DFT results

AlN5Ti3 (space group No. 63) by r2SCAN meta-GGA => net magnetic moment 0.00 μB per atom
BeGe5Mn6Nb6 (space group No. 189) by r2SCAN+rVV10 => highest vibration at Γ, without the longitudinal shift 607 cm⁻¹
cesium metaphosphate (space group No. 28) by r2SCAN0 => volume 19.3 Å³ per atom
nickel titanium (space group No. 157) by DFT (PBEsol) => formation energy -0.39 eV per atom [experiment: TiNi (Pm-3m): formation enthalpy -62.19 kJ/mol (solution calorimetry in liquid Al)]
F6Mn6O6Te (space group No. 148) by r2SCAN meta-GGA => lead of parallel spins over the best other order -22.4 meV per magnetic atom
Ba3Si(BF4)4F6 (space group P1), (001) surface by r2SCAN meta-GGA => surface energy 0.21 J/m²
CdO2Zr2 (space group No. 139), (101) surface by r2SCAN meta-GGA => surface energy 1.36 J/m²
AgAu6Ba2 (space group No. 6) by r2SCAN meta-GGA => net magnetic moment 0.00 μB per atom
B3Fe (space group No. 11) by r2SCAN meta-GGA => formation energy -0.08 eV per atom
La2MoO6 (space group No. 174), no spin by r2SCAN meta-GGA => volume 14.9 Å³ per atom [experiment: La2MoO6 (I-42m): volume 14.85 Å³/atom (diffraction)]
F6LaMn (space group No. 63) by r2SCAN+U => largest atomic moment 3.28 μB, magnetisation 0.00 T, lead of parallel spins over the best other order -32 meV per magnetic atom
Ba5Ti4Ge(BO3)10 (space group R-3) by r2SCAN+rVV10 => volume 11.8 Å³ per atom